Within WC, GaAlP2 (space group P-4m2) is found to have a volume of 20.3 Å³/atom.

Within PET-MAD-S 1.6+D3(BJ) (machine-learned potential), K4Ag2AsBi (space group Amm2) (biaxially strained by +1.5% in the (001) plane) is found to have a volume of 32.2 Å³/atom.

TiMoS2Te2 (space group P-6m2) (+0.5% biaxial strain in the (0001) plane) was studied in rev-vdW-DF2, where its volume equals 21.6 Å³/atom.

Within LDA, HfZr2S6 (space group P-3m1) (biaxially strained by -3.6% in the (10-10) plane) is found to have a volume of 17.0 Å³/atom.

Within GFN1-xTB (tight binding), Ge2Si9C (space group P3m1) is found to have a volume of 20.8 Å³/atom.

Within vdW-DF, BaPbZr2O6 (space group Pmm2) (biaxially strained by +3% in the (001) plane) is found to have a volume of 16.2 Å³/atom.

ZnHgSeTe (space group R3m) was studied in PBE+D3(BJ), where its volume equals 29.2 Å³/atom.

Within SevenNet-0 (machine-learned potential), SrCaNi4As4 (space group C2/m) is found to have a volume of 17.2 Å³/atom.

Experimentally, Ru (P63/mmc) at ambient pressure has a volume of 13.55 Å³/atom (diffraction). Within WC, hcp Ru (space group P63/mmc) (at 2 GPa) is found to have a volume of 13.4 Å³/atom.

Within MACE-MPA-0 (machine-learned potential), rock-salt HfC (biaxially strained by +3% in the (110) plane) is found to have a volume of 13.1 Å³/atom.

Within r²SCAN, AgNbS3 (space group R3) (R3 order with 50% unlike pairs) is found to have a volume of 20.7 Å³/atom.

When ScBO3 (R-3c) is measured, the volume is 9.93 Å³/atom (diffraction). calcite-type ScBO3 (space group R-3c) was studied in PET-OMAD-S (machine-learned potential), where its volume equals 9.9 Å³/atom.

Bi2ScAlO6 (space group P4/mmm) (at 16 GPa) was studied in r²SCAN, where its volume equals 11.1 Å³/atom.

Within PBE, Sn2GeTe3 (space group P-3m1) (biaxially strained by +1% in the (11-20) plane) is found to have a volume of 31.5 Å³/atom.

Ti2CoCu (space group P4/mmm) (+2% uniaxial strain along [100]) was studied in r²SCAN, where its volume equals 13.6 Å³/atom.

In the lab, unstrained NbCo2 (Fd-3m) shows a volume of 12.95 Å³/atom (diffraction). Within PET-OMat-S (machine-learned potential), NbCo2 (space group Fd-3m) (+0.5% biaxial strain in the (111) plane) is found to have a volume of 12.7 Å³/atom.